First-principles data

DFT-PBE run on Al3BN4 [Pm], at 6 GPa finished: V/N = 9.2 Å3/atom
MACE-MPA-0 (machine-learned potential) run on InAlAsSb [P3m1, No. 156], -1% strain applied along the [11-20] axis finished: V/N = 29.3 Å3/atom
r2SCAN+rVV10 run on InTe (indium monotelluride) [R3m, No. 160] finished: V/N = 35.8 Å3/atom [measured: InTe (Fm-3m): volume = 29.22 Å³/atom (diffraction)]
DFT-PBEsol run on B2AsSb [P3m1, No. 156] finished: V/N = 15.8 Å3/atom
PET-OMAD-S (machine-learned potential) run on cubic zinc sulfide finished: V/N = 19.2 Å3/atom [measured: volume = 19.09 Å³/atom (diffraction)]
optB88-vdW run on MoSSe [P63mc, No. 186] finished: V/N = 19.7 Å3/atom
PET-OMAD-S (machine-learned potential) run on Li3AsTe4 [I-42m, No. 121] finished: V/N = 29.5 Å3/atom
DFT-PBE run on AuSbS2 [P3m1], at 2 GPa finished: V/N = 25.8 Å3/atom
DFT (LDA) run on α-gallium phosphate, +3.6% biaxial strain parallel to (0001) finished: V/N = 13.0 Å3/atom [measured: unstrained GaPO4 (P3121): volume = 12.60 Å³/atom (173 K, diffraction)]
DFT-PBE run on Nb2CoAlS2 [Pm, No. 6], -0.5% strain applied along the [100] axis finished: V/N = 15.3 Å3/atom
DFT-PBEsol run on Ba2HfTiSe6 [P-3m1, No. 164], +1% strain applied along the [0001] axis finished: V/N = 26.1 Å3/atom
DFT-PBEsol run on NiAl (nickel monoaluminide) [R-3m, No. 166], -1.6% strain applied along the [1-100] axis finished: V/N = 12.1 Å3/atom [measured: unstrained NiAl (Pm-3m): volume = 11.96 Å³/atom (diffraction)]
PET-OMAD-S (machine-learned potential) run on Ta3AlC2 MAX phase, -1% biaxial strain parallel to (0001) finished: V/N = 12.9 Å3/atom [measured: unstrained Ta3AlC2 (P63/mmc): volume = 13.32 Å³/atom (293 K, diffraction)]
GFN1-xTB (tight binding) run on rutile titanium dioxide, -0.75% biaxial strain parallel to (001) finished: V/N = 9.2 Å3/atom [measured: unstrained TiO2 (P42/mnm): volume = 10.40 Å³/atom (diffraction)]
RPBE run on LaAlO3 (lanthanum aluminate) [P3m1, No. 156] finished: V/N = 14.3 Å3/atom [measured: LaAlO3 (Pm-3m): volume = 11.11 Å³/atom (diffraction)]
DFT-r2SCAN run on Ag5FBr4 [I4/mmm, No. 139] finished: V/N = 23.7 Å3/atom
PET-OMAD-S (machine-learned potential) run on Zn4Te3S [P-43m, No. 215] finished: V/N = 25.6 Å3/atom
DFT-PBE run on Li4AgBr5 [I4/mmm, No. 139], P = 0.5 GPa finished: V/N = 21.8 Å3/atom
LAK run on HgZnSSe [R3m, No. 160] finished: V/N = 25.5 Å3/atom
PET-MAD-S 1.6 (machine-learned potential) run on Au2Ga3Al3 [P-4m2] finished: V/N = 16.1 Å3/atom
DFT-PBE run on Al5As2Sb3 [R3m, No. 160] finished: V/N = 27.5 Å3/atom
DFT-r2SCAN run on Pd4SiGe3 [Pm, No. 6], P = 5 GPa finished: V/N = 15.3 Å3/atom
DFT-PBE run on SnCO4 [Cc] finished: V/N = 13.5 Å3/atom
non-SCC DFTB (tight binding) run on low quartz (silica), -1% biaxial strain parallel to (0001) finished: V/N = 12.1 Å3/atom [measured: unstrained SiO2 (P3221): volume = 12.57 Å³/atom (diffraction)]
DFT-PBEsol run on TiAl3-type TaGa3 finished: V/N = 15.4 Å3/atom [measured: volume = 16.05 Å³/atom (diffraction)]
MACE-MPA-0 (machine-learned potential) run on InGa2BN4 [Cm, No. 8] finished: V/N = 11.0 Å3/atom
rSCAN run on Al4PAs3 [P-43m, No. 215] finished: V/N = 22.3 Å3/atom
DFT-r2SCAN run on Al7As3Sb4 [Cm, No. 8] finished: V/N = 26.5 Å3/atom
Tersoff (force field) run on GeSi3 [P-6m2, No. 187], +1.5% biaxial strain parallel to (11-20) finished: V/N = 21.1 Å3/atom
DFT-PBE run on Hg6S3Se2Te [P3m1, No. 156] finished: V/N = 29.8 Å3/atom
DFT-r2SCAN run on cubic zirconium nitride, +1.5% biaxial strain parallel to (001) finished: V/N = 12.4 Å3/atom [measured: unstrained ZrN (Fm-3m): volume = 11.99 Å³/atom (diffraction)]
DFT-PBEsol run on SnGeO4 [Cmmm, No. 65] finished: V/N = 10.8 Å3/atom